First-principles data

HSE06@PBE gives Ge₂N₂O (Cmc2₁, #36) (uniaxial strain ε = +3% along [010]) a computed smallest direct gap of 4.156 eV. GW (G₀W₀@PBE) predicts that BN (F-43m, #216) (+3% (111) biaxial strain, out-of-plane dimension fixed) has a computed smallest direct gap of 10.39 eV. In experiments on BN (hexagonal (h-BN), P63/mmc), the smallest direct gap is 6.45 eV (film, doped, 300 K, photocurrent excitation spectroscopy). r²SCANh+D4+SOC gives rocksalt CaTe a computed smallest direct gap of 3.412 eV. revTPSS predicts that SnPbCd2Zn4Te8 (Pm) (+2.4% biaxial strain in the (010) plane, other dimensions held) has a computed smallest direct gap of 1.434 eV. HSE06 gives a sheet of YSb3Te6 (on the lattice of BiSb3Te6) a computed smallest direct gap of 1.530 eV. GFN1-xTB (tight binding) gives W₂SSe₃ (P-6m2, #187) (uniaxial strain ε = -2% along [11-20]) a computed smallest direct gap of 1.257 eV. PBEsol gives magnesium platinum oxide (MgPt₃O₆) (Cmmm, #65) a computed smallest direct gap of 0.353 eV. HSE06@PBE predicts that a 2D form of WSSe (biaxial strain ε∥ = +3.2%) has a computed smallest direct gap of 1.788 eV. PBE0@PBE predicts that pyrochlore In₂Ge₂O₇ (under biaxial strain of +2% in the (001) plane) has a computed smallest direct gap of 3.390 eV. When unstrained In2Ge2O7 (C2/m) is measured, the band gap is 4.43 eV. HSE06+D3(BJ)-ATM gives hafnium zirconium oxide (Hf₃ZrO₈) (I-42m, #121) a computed smallest direct gap of 6.182 eV. GW (G₀W₀@PBE) gives rock-salt NaBr (Fm-3m) (at 8 GPa) a computed smallest direct gap of 7.203 eV. Experimentally, NaBr (NaCl structure, Fm-3m) at ambient pressure has a band gap of 7.5 eV (approximate value). HSE06@PBE gives calcium bismuth chloride (Ca₂BiCl) (P3m1, #156) a computed smallest direct gap of 1.475 eV. PBEsol0 predicts that hafnium tin oxide (Hf₃SnO₈) (P4/mmm, #123) has a computed smallest direct gap of 3.725 eV. HSEsol gives Ca3In2As4 (Pnnm) (-1.5% biaxial strain in the (010) plane) a computed smallest direct gap of 0.873 eV. HSE06@PBE gives 3R-MoSSe a computed smallest direct gap of 2.140 eV. HSE06@PBE gives 2H-ZnSe a computed smallest direct gap of 2.408 eV. As measured, it has a band gap of 2.83 eV (wurtzite, 300 K). PBE predicts that Li2TaNbO6 (R3) has a computed smallest direct gap of 4.116 eV. HSE06 predicts that indium gallium oxide (In₃GaO₆) (R3, #146) (under biaxial strain of -1.6% in the (0001) plane) has a computed smallest direct gap of 3.215 eV. HSE06 predicts that a sheet of SnZnSSe has a computed smallest direct gap of 1.166 eV. mBJ predicts that hafnium zirconium oxide (HfZr₃O₈) (P-4m2, #115) (uniaxial strain ε = +1.2% along [001]) has a computed smallest direct gap of 5.091 eV. GW (G₀W₀@PBE) gives SiGe (Imm2, #44) a computed smallest direct gap of 1.605 eV. PBEsol gives GeSn₂N₄ (Pm, #6) a computed smallest direct gap of 0.481 eV. TPSS predicts that SnGeC₁₄ (P-4m2, #115) has a computed smallest direct gap of 1.848 eV. PBE predicts that phase III KNO₃ (uniaxial strain ε = +1% along [1-100]) has a computed smallest direct gap of 2.973 eV.